Computed values

At the HSEsol+SOC level, the (001) surface of ScBi3S6 (space group P21/m) (11.0 Å film) shows an electron affinity of 3.79 eV.
According to r²SCAN, the (110) face of disilicon carbide (space group P2/m, monoclinic) (7.7 Å slab) has a calculated band gap of 0.00 eV.
According to HSE, S4 Te1 Zn5 (space group I-4, tetragonal) has a formation energy of -0.87 eV/atom.
At the HSE06+D3(BJ) level, a neutral Se vacancy (site 3 of 8) in Ta2Sn3S2Se8 (space group P3m1) (45-atom cell) (remark: doubtful: the cells may differ in a second way, such as a distortion that only some of them made, so their differences needn't come from the stated change) shows a density of states within about 0.4 eV of the Fermi energy of 0.140 states/eV per atom.
At the HSE level, a (001) film of Fe2Ir5Ni2 (about 11 Å thick (on the ordered crystal's own axes), with Ru for the outermost Fe) shows a calculated band gap of 0.00 eV.
At the HSE level, the (100) face of Au2 Cu2 Sn1 (space group P4/mbm, tetragonal) (6.9 Å slab) (remark: doubtful) shows a density of states within about 0.2 eV of the Fermi energy of 0.323 states/eV per atom.
At the SCAN0 level, a cobalt-on-copper substitution in 2H delafossite copper aluminum dioxide (site fraction 1/8) (remark: doubtful: the cell isn't fully relaxed) shows a calculated largest spacing between adjacent energy levels near the Fermi level of 3.751 eV, a calculated HOMO-LUMO gap of 3.751 eV, a total magnetization of the cell of 2 μB and a largest on-site spin moment of 2.046 μB.
At the r²SCAN+rVV10 level, the (11-20) face of As4 Ga2 In3 Sb1 (space group R3m, rhombohedral) (6.4 Å slab) shows an electron affinity of 4.54 eV.
According to HISS, neutral interstitial magnesium in Ag3 Bi4 Mg1 Sr2 (space group P-4m2, tetragonal) (cell size N_atoms = 30) has a density of states within about 0.4 eV of the Fermi energy of 0.241 states/eV per atom.
At the r²SCAN+rVV10 level, a nitrogen-on-oxygen substitution (4-fold site) in Cr1 K1 O8 S2 (space group P-3, trigonal) (site fraction 1/24) shows a calculated HOMO-LUMO gap of 0.000 eV.
At the r²SCAN level, Al2 Ga1 N3 (space group Cc, monoclinic) shows a median of the optical transition energies of 8.890 eV.
At the GGA-PBEsol level, Ag1 Pd2 Y4 (space group R-3m, rhombohedral) shows a bulk modulus of 74 GPa.
At the r²SCAN level, Al8 Fe4 La1 (space group I4/mmm, tetragonal) shows a density of states within about 0.4 eV of the Fermi energy of 0.511 states/eV per atom, a spin polarisation of the electronic states near the Fermi level of -40.81 % and a largest on-site spin moment of 2.148 μB.
At the HISS level, the (10-10) face of cadmium carbodiimide (space group R-3m, rhombohedral) (6.1 Å slab) shows a calculated band gap of 2.07 eV.
According to HSE, neutral interstitial carbon in P1 Si2 Te3 Y6 (space group C2/m, monoclinic) (cell size N_atoms = 36) has a density of states within about 0.4 eV of the Fermi energy of 0.167 states/eV per atom.
At the r²SCAN level, Cr2Co3Ir3 (space group Fmmm) (remark: doubtful) shows a net magnetization of 0.11 Bohr magnetons per atom.
According to PET-OMat-S (machine-learned potential), Mg7 Pb1 S4 Se2 Te2 (space group I4mm, tetragonal) has a highest zone-center phonon frequency of the computed cell of 306.3 1/cm and an excess enthalpy over a mechanical mixture of P4mm Pb4S2SeTe and P4mm Mg4S2SeTe of 47.50 meV per atom.
At the r²SCAN level, a neutral Nb vacancy (site 2 of 3) in Nb10Ge7 (space group P-31m) (34-atom cell) shows a mean radial shift ⟨Δr⟩ of the defect's first neighbours (negative if inward) of -0.106 Å and a maximum host-atom displacement of 0.117 Å.
At the r²SCAN level, a neutral niobium monovacancy (site 2 of 5) in Al3 Nb12 Ti1 (space group Pmmm, orthorhombic) (supercell size: 32 atoms, reference: pure elements) shows an E_form of 2.29 eV.
According to GGA-PBEsol, Au3 S1 Se3 Ta1 (space group R3m, rhombohedral) has a directional harmonic mean hole mass ⟨1/mh*⟩⁻¹ of 0.420 m_0, a shear modulus (VRH average) of 18.71 GPa, an E_VRH of 48.03 GPa, a highest zone-center phonon frequency of the computed cell of 361.6 1/cm, an excess enthalpy over a mechanical mixture of P-43m Au3TaSe4 and P-43m Au3TaS4 of -3.674 meV per atom and a ν (Hill average) of 0.284.
According to r²SCAN, neutral aluminum on the cobalt site (8-fold site) in Al5 Co3 Ru2 (space group P4/mmm, tetragonal) (cell size N_atoms = 40) (remark: doubtful) has a mean radial shift ⟨Δr⟩ of the defect's first neighbours (negative if inward) of 0.124 Å and a maximum host-atom displacement of 0.124 Å.
According to GGA-PBEsol, Ag1 Au8 Pd1 Sr2 (space group P-6m2, hexagonal) has a formation energy of -0.45 eV/atom.
At the HSE level, a neutral Ti vacancy (14-fold site) in Ti3Pt4Si4 (space group C2/m) (33-atom cell, from the pure elements) (remark: doubtful: it includes the strain energy of another functional's geometry) shows an E_form of 1.78 eV.
According to HSE, a neutral Sb-on-S antisite in Pd3Sb2S2 (space group I213) (28-atom cell, from the pure elements) (remark: doubtful: it includes the strain energy of another functional's geometry) has an E_form of 0.54 eV.
At the r²SCAN level, a magnesium-on-titanium substitution in trititanium aluminide (space group P63/mmc, hexagonal) (site fraction 1/18) shows a substitution energy E_sub of 0.93 eV.
At the GGA-PBEsol level, La2 Li1 O6 Ru1 (space group C2/m, monoclinic) (remark: not the ground state) shows a largest on-site spin moment of 1.603 μB. In the lab, La2 Li1 O6 Ru1 (P21/c) shows an ordered moment of 2.2 μB (powder, for Ru, neutron diffraction).
At the r²SCAN+D3(BJ)-ATM+SOC level, Au1 Hf2 N1 (space group P63/mmc, hexagonal) shows a density of states within about 0.4 eV of the Fermi energy of 0.399 states/eV per atom.
According to HSE06+D3(BJ), a 2D sheet of Pt1 Se3 Ta1 Te1 (space group Cm, monoclinic) (1 monolayer) has a density of states within about 0.2 eV of the Fermi energy of 0.514 states/eV per atom.
According to HSE, a neutral chromium monovacancy (site 1 of 2) in Cr4 Fe1 Mg1 O8 (space group Imm2, orthorhombic) (supercell size: 28 atoms, reference: pure elements) (remark: doubtful: it includes the strain energy of another functional's geometry) has an E_form of 5.89 eV.
According to MS0, a gallium-on-silicon substitution (9-fold site) in La5 O1 Si3 (space group Fmmm, orthorhombic) (site fraction 1/12) has a density of states within about 0.4 eV of the Fermi energy of 0.771 states/eV per atom.
According to HSE06+D3(BJ), neutral gallium on the selenium site (site 3 of 3) in Ga4 S1 Se3 (space group P-6m2, hexagonal) (cell size N_atoms = 48) (remark: doubtful: a missing or small moment may come from starting with too little spin, or none) has a calculated largest spacing between adjacent energy levels near the Fermi level of 1.044 eV, a total magnetization of the cell of 0.000 μB and a largest on-site spin moment of 0.000 μB.
According to HSE, the (010) face of Hg2 S2 Te3 Zn3 (space group Imm2, orthorhombic) (6.4 Å slab) has an electron affinity of 3.93 eV.